DFT results

Crystal & Symmetry & System & Theory & Remark & Result & measured \\
\hline
Cu1 F1 P1 Sn1 & P4/mmm & $\mathrm{Ag_{Cu}}$, 25% Ag & GGA-PBEsol & - & density of states within about 0.4 eV of the Fermi level 0.162 states/eV per atom & - \\
GeO2 & - & (101) film, about 7 Å thick & GGA-PBEsol & - & ionization energy 7.32 eV & - \\
Ge1 Pt2 Si1(010) & Pmc2$_{1}$ & 12.2 Å film & r²SCAN & - & work function 4.68 eV & - \\
Ca1 Cl2 & - & (001)-oriented slab, about 10 Å thick, with Ba for the outermost Ca & GGA-PBEsol & - & mean distance to the nearest neighbour 2.732 Å; height between the outermost atoms 8.592 Å; distance from a replaced site to the nearest atom of the rest of the film 2.887 Å & - \\
Hf1 S8 Ti2 Zr1 & P2/m & - & PBE+D3(BJ) & - & lattice constant a 6.066 Å; lattice constant b 3.502 Å; lattice constant c 11.25 Å & - \\
frohbergite (FeTe$_{2}$) & - & (010)-oriented surface, 12.3 Å film & GGA-PBEsol & - & calculated band gap 0.00 eV & bulk FeTe2 (Pnnm): band gap 0.35 eV (electrical transport) \\
W(110) & Im$\bar{3}$m & 9.0 Å film & GGA-PBE & - & mean distance to the nearest neighbour 2.695 Å; distance between the film's outermost nuclei 6.609 Å; shortest distance between two atoms 2.695 Å & - \\
BiSbSeTe2 & C2/m & sheet, 3 layers & PBE+D3(BJ) & - & ionization energy 4.84 eV & - \\
CsCl-type LaZn & - & - & PET-MAD-S 1.6 (machine-learned potential) & - & volume 26.2 Å³/atom & volume 26.37 Å³/atom (diffraction) \\
Cd2 S2 Se1 Zn1(100) & I$\bar{4}$m2 & 8.1 Å film & HSE06@PBE & - & calculated band gap 2.39 eV & - \\
LaAlO3 & Imma & Ca substituting for La, 12.5% Ca & r²SCAN & - & lattice constant a 5.340 Å; lattice constant b 7.562 Å; lattice constant c 5.354 Å; mean distance from the doped site to its 12 nearest neighbours 2.689 Å; change in volume per atom -0.633 % & - \\
Hf1 Ru2 Sc1(110) & P4/mmm & 6.8 Å film & GGA-PBEsol & - & density of states within about 0.2 eV of the Fermi level 1.038 states/eV per atom & - \\
half-Heusler TiNiSn(110) & - & 8.3 Å film & GGA-PBEsol & - & electron affinity 4.30 eV & - \\
Ba4Sn2TiRuO12 & I4/mmm & - & GGA-PBEsol & - & energy of formation -2.41 eV/atom & - \\
Ba2 O9 Sr1 Ti3 & P4mm & neutral $\mathrm{V_{O}}$ (site 6 of 6), 30-atom cell & LAK & - & calculated widest gap near the Fermi level 2.780 eV; calculated gap between filled and empty levels 0.000 eV & - \\
O4 Ti1 V1 & Pc & - & GGA-PBEsol & - & density of states within about 0.4 eV of the Fermi level 0.371 states/eV per atom; spin polarisation near the Fermi level 82.87 %; largest spin moment on one atom 0.713 μB & - \\
Pb1 Se1 & Cmcm & atomically thin sheet, 4 layers & HSE06@PBE & - & electron affinity 3.40 eV & Pb1 Se1 (Fm-3m): electron affinity 4.2 eV \\
Ni1 Pt1 Si2 Ti2 & Pmc2$_{1}$ & - & DFT-LDA & doubtful: it includes the strain energy of another functional's geometry & energy of formation -0.99 eV/atom & - \\
Al6 Co2 Rh1 Ru3 & Cmmm & - & LAK & doubtful: it includes the strain energy of another functional's geometry & energy of formation -0.73 eV/atom & - \\
orthorhombic tridymite (SiO$_{2}$) & C222$_{1}$ & (110)-oriented surface, 13.1 Å film & WC & - & ionization energy 6.19 eV & SiO2 (amorphous): ionisation energy 9.4 eV \\
Al5 N6 Sc1 & P31m & - & HSE & - & calculated band gap 5.24 eV & - \\
Cl4 Fe1 Ni1 & C2/m & atomically thin sheet, 1 layer & DFT-LDA & - & calculated band gap 0.00 eV & - \\
P1 Pb1 Se1 Y1(110) & P4/mmm & 8.9 Å film & GGA-PBE & - & electron affinity 3.29 eV & - \\
wurtzite GaP & P6$_{3}$mc & neutral $\mathrm{V_{Ga}}$, 36-atom cell, Ga-rich & PBE+D3 & doubtful: it includes the strain energy of another functional's geometry & defect formation energy 4.24 eV & - \\